C7H6ClNO5 (P-1): calculated and measured properties

### Volume
| source | value | notes |
|---|---|---|
| r²SCAN+rVV10 | 10.21 Å³/atom | calculated |
| experiment | 10.83 Å³/atom | 118 K, diffraction |